Computed values

crystal	symmetry	case	theory	remark	calculated smallest valence-to-conduction band gap at the same k-point [eV]	experiment
tetragonal InAlSb<sub>2</sub>	P-4m2	+1% uniaxial strain along [100], other dimensions held	GGA-PBE	-	0.239	-
tetragonal Al<sub>5</sub>P<sub>2</sub>As<sub>2</sub>Sb	I-4m2	-	GGA-PBEsol	-	0.913	-
trigonal Rb<sub>2</sub>PtC<sub>2</sub>	P-3m1	-	GW (G0W0 from PBEsol)	-	1.569	-
hexagonal germanium telluride (GeTe)	P6<sub>3</sub>mc	-	GW (G0W0 from PBE)	-	1.387	-
CsKPdBr4	Pmmm	-	GGA-PBEsol	-	1.250	-
CdZn3SSe3	R3m	-1% uniaxial strain along [1-100]	PBE0@PBE	-	2.788	-
orthorhombic GaAlO<sub>3</sub>	Imma	-	HSE06@PBE	-	3.813	GaAlO3 (alloy, R-3c): band gap = 6.45 eV (film, XPS energy-loss onset)
tetragonal zinc fluoride	-	-	HSE03	-	5.766	band gap = 7.0 eV
beta-magnesium silicide	-	-	LAK	-	2.807	smallest direct gap = 2.17 eV (roughly, at 77 K, by reflectivity)
Al2B4N5P	Amm2	-	HSE06@PBE	-	1.742	-
cubic PZT 50/50 (Pb<sub>2</sub>ZrTiO<sub>6</sub>)	Fm-3m	-	DFT-LDA	-	2.384	-
trigonal Al<sub>5</sub>GaN<sub>6</sub>	P31m	-3% uniaxial strain along [0001]	HSE06@PBE	-	5.088	-
monoclinic YLuTa<sub>2</sub>O<sub>8</sub>	P2	+3% biaxial strain in the (001) plane, other dimensions held	HSE06@PBE	-	6.371	-
KMgSb	P4/nmm	-	GW (G0W0 from PBE)	-	1.960	-
SnPbGe2Se4	Pm	+2.25% biaxial strain in the (001) plane, other dimensions held	rVV10	-	0.661	-
trigonal GeSi<sub>3</sub>	P3m1	+2% biaxial strain in the (10-10) plane, other dimensions held	HSE	-	1.150	-
rhombohedral Ga<sub>5</sub>ScN<sub>6</sub>	R3	-	PBEsol0	-	4.112	-
monoclinic silicon disulfide (SiS<sub>2</sub>)	P2<sub>1</sub>/c	-	HSE06@PBE	-	4.127	-
WMoTe<sub>4</sub>	-	free-standing 2D crystal, +6% uniaxial strain along a shortest lattice vector, other dimensions held	HSE03	-	1.078	-
trigonal InSbSe<sub>2</sub>	P3m1	-	B3PW91	-	1.909	-
Mg3Hg2ZnSe6	P3m1	-	HSE06+D3(BJ)	-	1.317	-
rhombohedral InSc<sub>2</sub>AlO<sub>6</sub>	R3	+1.5% biaxial strain in the (0001) plane	GGA-PBEsol	-	3.437	-
β-gallium selenide	-	+2.25% shear strain between [1-100] and [0001]	PBE+D3(BJ)	-	0.839	unstrained GaSe (P63/mmc): smallest direct gap = 1.97 eV (powder, diffuse reflectance)
rhombohedral Zn<sub>2</sub>PBr	R3m	+2.25% shear strain between [11-20] and [1-100]	vdW-DF-cx	doubtful: the gap is so narrow that the bands may be crossed or inverted	0.040	-
anatase titanium dioxide	I4<sub>1</sub>/amd	+0.5% uniaxial strain along [110]	GGA-PBEsol	-	2.362	unstrained TiO2 (anatase, I41/amd): smallest direct gap = 3.98 eV (experiment quoted from earlier work)
Ag2TaNbS6	Pmc21	-	HSE	-	1.239	-
ScSbSeTe<sub>2</sub>	-	free-standing 2D crystal	HSE	-	1.694	-
monoclinic Li<sub>2</sub>CuTeS<sub>3</sub>I	Cm	-	PBE+D3	-	1.224	-
spinel hafnium(IV) nitride	-	-	WC	-	0.990	Hf3N4 (cubic Th3P4 type, I-43d): band gap = 1.8 eV (nearly direct; spectroscopy combined with theory, soft X-ray spectroscopy)
monoclinic SnGeBi<sub>4</sub>Se<sub>8</sub>	C2/m	-	DFT-LDA	-	0.167	-
4H diamond (carbon)	-	-	r²SCAN	-	5.540	C (diamond, Fd-3m): smallest direct gap = 7.02 eV (single crystal, 295 K, type IIb, optical)
orthorhombic CaSc<sub>2</sub>TiO<sub>6</sub>	Imm2	-	PBE+U	-	3.180	-